Benchmark for alpha-cristobalite GaPO4

Volume
- calculated, hybrid DFT (HSE06): 14.86 Å³/atom
- calculated, PBE0: 14.84 Å³/atom
- calculated, GAM: 14.89 Å³/atom
- calculated, AM05: 14.86 Å³/atom
- calculated, DFT-PBEsol: 14.26 Å³/atom
- calculated, r2SCAN+rVV10: 13.23 Å³/atom
- calculated, B3LYP: 15.45 Å³/atom
- calculated, r2SCANh: 14.01 Å³/atom
- calculated, vdW-DF2: 14.55 Å³/atom
- calculated, DFT (r2SCAN): 13.96 Å³/atom
- calculated, DFT (LDA): 13.26 Å³/atom
- calculated, PET-OMAD-S+D3(BJ) (machine-learned potential): 13.26 Å³/atom
- calculated, r2SCAN+D4: 13.38 Å³/atom
- calculated, DFT-PBE: 15.03 Å³/atom
- experiment: 13.89 Å³/atom (diffraction)

Density
- calculated, DFT (r2SCAN): 3.27 g/cm³
- calculated, r2SCANh: 3.25 g/cm³
- calculated, r2SCAN+D4: 3.41 g/cm³
- calculated, DFT (LDA): 3.436 g/cm³
- calculated, hybrid DFT (HSE06): 3.07 g/cm³
- calculated, r2SCAN0: 3.23 g/cm³
- calculated, DFT-PBE: 3.033 g/cm³
- calculated, B3LYP: 2.95 g/cm³
- calculated, DFT-PBEsol: 3.195 g/cm³
- calculated, r2SCAN+rVV10: 3.44 g/cm³
- calculated, SCAN: 3.32 g/cm³
- experiment: 3.26 g/cm³ (orthorhombic (pseudotetragonal), metastable modification, X-ray density)